Compound	Symmetry	measured	Functional	V/N [Å^3/atom]
HfO2 (hafnium oxide)	Pc	HfO2 (P21/c): volume = 11.53 Å³/atom (diffraction)	PBE0	11.3
SiTe2 (silicon ditelluride)	Fdd2	-	HSE06	40.0
Heusler Co2FeSn	-	-	OFR2	13.0
SeO2 (selenium dioxide)	P4_12_12	SeO2 (P42/mbc): volume = 14.58 Å³/atom (139 K, diffraction)	r2SCAN+rVV10	13.9